Calculated properties

Crystal; Symmetry; Case; Functional; Remark; Result; experimental value
Co4Ti3Al; Im-3m; -; MACE-MPA-0 (machine-learned potential); -; lowest optical phonon at the zone centre (negative if imaginary) 124.9 cm⁻¹; -
LaCoIn3Ga; Cmcm; -; DFT-PBE; -; largest spin moment on one atom 0.000 μB; -
CuMg2O4Zn; R3m; -; WC; -; "density of states within about 0.2 eV of the Fermi level 0.384 states/eV per atom; spin polarisation near the Fermi level -99.73 %; largest spin moment on one atom 0.569 μB"; -
Cd2WMoO8; P2; +2.4% uniaxial strain along [001], other dimensions held; PBE+rVV10L; doubtful: the k-points may have missed a band edge, or a crossing of bands; mean electron effective mass 1.48 m_e; -
Ba3GeO5; I4/mcm; -; DFT (LDA); -; formation energy -2.83 eV/atom; -
PtRu3; Imm2; +1.5% biaxial strain in the (001) plane; DFT-r2SCAN; -; volume 14.2 Å³/atom; -
F5Ni2Rb; Imma; -; PBE+U; -; net magnetic moment 0.50 μB/atom; -
In2SSeTe; -; two-dimensional (2D) nanosheet; DFT-PBE; -; "mean distance to the nearest neighbour 2.740 Å; height between the outermost atoms 6.729 Å; lattice constant a 4.028 Å; mean distance from the In site to its first shell of neighbours 2.807 Å"; -
α-quartz SiO2; P3221; -; DFT-PBEsol; -; volume 12.9 Å³/atom; volume 12.55 Å³/atom (diffraction)
Pb3S2Se; P-3m1; -; DFT-PBEsol; -; formation energy -0.55 eV/atom; -
BN; P-6m2; +2% biaxial strain in the (0001) plane; optB88-vdW; -; lowest optical phonon at the zone centre (negative if imaginary) 45.63 cm⁻¹; -
1T-HfS2; P-3m1; -1% biaxial strain in the (0001) plane; PBE+D3(BJ); -; static dielectric constant 30.7; unstrained HfS2 (CdI2 type, P-3m1): static permittivity 20.5 (in the basal plane, 298 K, infrared reflectance)
Ag4Au; R-3m; -; PW91; -; formation energy -0.02 eV/atom; -
H6Na3O7Ta; R3; +0.8% biaxial strain in the (0001) plane; DFT-HSE06; -; calculated smallest direct gap 6.210 eV; -
Mg3Pd2; P-3m1; -; DFT-PBEsol; -; "density 5.138 g/cm³; mean distance to the nearest neighbour 2.672 Å; lattice constant a 4.451 Å; lattice constant c 5.382 Å; mean distance from the Mg site to its first shell of neighbours 2.892 Å"; -
Hg4Sb; R-3m; -; DFT-PBEsol; -; "density 12.64 g/cm³; mean distance to the nearest neighbour 3.045 Å; lattice constant a 3.468 Å; mean distance from the Sb site to its 12 nearest neighbours 3.312 Å"; -
Nb2Si6Ta; C222; -; DFT-PBE; -; formation energy -0.53 eV/atom; -
O8Si3Ti; Cmmm; -; PW91; -; hole mass (harmonic mean over directions) 1.549 m_e; -
AlAs2Bi2Ga2In; Pm; -; DFT (LDA); -; lowest optical phonon at the zone centre (negative if imaginary) 30.87 cm⁻¹; -
N6Nb2Ti3W; Cmmm; -; DFT-r2SCAN; -; density of states within about 0.4 eV of the Fermi level 0.476 states/eV per atom; -
MgHgZnS3; P3m1; -1.6% biaxial strain in the (0001) plane; DFT-HSE06; -; calculated smallest direct gap 1.974 eV; -
1T-HfSe2; P-3m1; -; DFT-HSE06; -; calculated smallest direct gap 2.170 eV; smallest direct gap 2.02 eV (1T, reflectivity)
AsIn3P2; P3m1; +1.5% biaxial strain in the (0001) plane; SCAN; -; volume 26.9 Å³/atom; -
NTi; Fm-3m; on the lattice of TiC; DFT-PBE; -; "density of states within about 0.2 eV of the Fermi level 0.466 states/eV per atom; mean Fermi velocity 6.537 10⁵ m/s"; -